{"compound": "SrSiH6", "space_group": "R-3m", "method": "HSE06", "lattice constant a [Å]": 6.610, "lattice constant c [Å]": 6.204, "density [g/cm³]": 2.583, "mean distance to the nearest neighbour [Å]": 1.704, "mean distance from Si to its 6 nearest neighbours [Å]": 1.589}
{"compound": "TlCu2InCl6", "space_group": "R-3", "method": "PBEsol", "lattice constant a [Å]": 6.589, "lattice constant c [Å]": 21.54}
{"compound": "HfTiMoCu", "space_group": "P4mm", "method": "r2SCAN", "lattice constant a [Å]": 3.252, "lattice constant c [Å]": 6.171, "density [g/cm³]": 9.816, "mean distance to the nearest neighbour [Å]": 2.739, "shortest distance between two atoms [Å]": 2.693}
{"compound": "strontium palladium antimonide SrPdSb", "space_group": "P6_3/mmc", "system": "substitutional Sn impurity at the Sb site (Sn_Sb), site fraction 1/8", "method": "r2SCAN", "lattice constant a [Å]": 4.553, "lattice constant c [Å]": 9.131, "mean distance from the doped site to its 3 nearest neighbours [Å]": 2.580, "change in volume per atom [%]": -0.132}
{"compound": "lead tin telluride Pb4SnTe5", "space_group": "I4/mmm", "method": "HSE06", "lattice constant a [Å]": 4.587, "lattice constant c [Å]": 32.44, "density [g/cm³]": 7.714, "mean distance to the nearest neighbour [Å]": 3.223, "shortest distance between two atoms [Å]": 3.190}
{"compound": "Co-Cu-Al compound CoCuAl", "space_group": "F-43m", "system": "substitutional Pt impurity at the Cu site (Pt_Cu), site fraction 1/8", "method": "PBEsol", "remark": "doubtful", "lattice constant a [Å]": 5.511, "mean distance from the doped site to its 8 nearest neighbours [Å]": 2.474, "change in volume per atom [%]": 2.604}
{"compound": "strontium ruthenium silver oxide Sr2RuAgO6", "space_group": "R3", "method": "PBEsol", "lattice constant a [Å]": 5.786, "lattice constant c [Å]": 13.55}
{"compound": "Ba2CuGe2O7", "space_group": "P-421m", "method": "HSE06", "lattice constant a [Å]": 8.499, "lattice constant c [Å]": 5.454, "density [g/cm³]": 5.019, "mean distance to the nearest neighbour [Å]": 1.916, "shortest distance between two atoms [Å]": 1.723, "lab value": "a = 8.466, c = 5.445 Å (tetragonal, non-centrosymmetric, X-ray diffraction)"}